r²SCAN run on Al2CdGeSbAs3 (Cm, No. 8) finished: V/N = 25 A^3/atom
r²SCAN run on ZnCd3Se3Te (P3m1, No. 156) finished: V/N = 29 A^3/atom
HSE run on ZnCu2CdO4 (P-42m, No. 111) finished: V/N = 12 A^3/atom
r²SCAN run on In6NP2As3 (P3m1, No. 156) finished: V/N = 25 A^3/atom
r²SCAN run on In3Sc6CdMg2 (C2/m, No. 12) finished: V/N = 22 A^3/atom
MS1 run on NbTaSi (Fmmm, No. 69) finished: V/N = 16 A^3/atom
SevenNet-0 (machine-learned potential) run on Ni2Ru4NbTa (I4/mmm, No. 139) finished: V/N = 14 A^3/atom
r²SCAN run on Ba2SrBr5Cl (Cm, No. 8) finished: V/N = 36 A^3/atom
PET-OMat-S+D3(BJ) (machine-learned potential) run on HfAg2BaSe4 (I222, No. 23) finished: V/N = 27 A^3/atom
MS1 run on BaB2SnO6 (R-3, No. 148) finished: V/N = 13 A^3/atom
SevenNet-0+D3(BJ) (machine-learned potential) run on alpha-krypton difluoride, at p = 4 GPa finished: V/N = 16 A^3/atom
r²SCAN run on InAgAuPd (I-4m2, No. 119), (100) in-plane biaxial strain of -2.4% finished: V/N = 17 A^3/atom
DFT-LDA run on NiSe6IBr (P1, No. 1) finished: V/N = 24 A^3/atom
HSE run on Co4Ni3Pt3Cu2 (I4/mmm) finished: V/N = 13 A^3/atom
r²SCAN run on Ta2CuAl3 (R-3m) finished: V/N = 15 A^3/atom
DFT-LDA run on Al2AuTi (P4/mmm, No. 123) finished: V/N = 15 A^3/atom
PET-OMat-S (machine-learned potential) run on Co2TaP2 (P-3m1, No. 164) finished: V/N = 13 A^3/atom
EAM (force field) run on AgW4 (I4/mmm, No. 139) (remark: doubtful: it relaxed to a cell whose proportions differ from the given one's by over 8%) finished: V/N = 16 A^3/atom
rev-vdW-DF2 run on Pb2Sn2HgTe5 (Cm) finished: V/N = 35 A^3/atom
MS1 run on AlCd2LiSe4 (I-4, No. 82), at p = 2 GPa finished: V/N = 25 A^3/atom
DFT-LDA run on Ba2SrB2O6 (R-3m) finished: V/N = 14 A^3/atom
SevenNet-l3i5 (machine-learned potential) run on YMg2 (Fd-3m, No. 227) finished: V/N = 26 A^3/atom; vs experiment: YMg2 (P63/mmc): volume = 25.65 Å³/atom (diffraction)
optB88-vdW run on CuAgZnPd (P4mm, No. 99) (remark: doubtful: it relaxed to a cell whose proportions differ from the given one's by over 8%) finished: V/N = 15 A^3/atom
OFR2 run on CaAuLi (Imm2) finished: V/N = 21 A^3/atom
r2SCAN+rVV10 run on CdBeO2 (I-42d, No. 122), at p = 12 GPa finished: V/N = 10 A^3/atom
PET-OMAD-S (machine-learned potential) run on LaAgF4 (P4/mmm, No. 123) finished: V/N = 16 A^3/atom
GGA-PBEsol run on Ga2Rh4Ba2AsP (Amm2, No. 38) finished: V/N = 20 A^3/atom
r²SCAN run on In3MgSr (I-4m2, No. 119) finished: V/N = 28 A^3/atom
MACE-MPA-0 (machine-learned potential) run on In6N2PAs3 (P3m1, No. 156) finished: V/N = 24 A^3/atom
r2SCANh run on ZrTiN2O (C2/m) finished: V/N = 12 A^3/atom
PET-OMAD-S (machine-learned potential) run on AuRb3I2 (Immm, No. 71) finished: V/N = 46 A^3/atom
HSE run on GaIn2Cd3P3Se3 (Cm, No. 8), (010) in-plane biaxial strain of +0.8% finished: V/N = 26 A^3/atom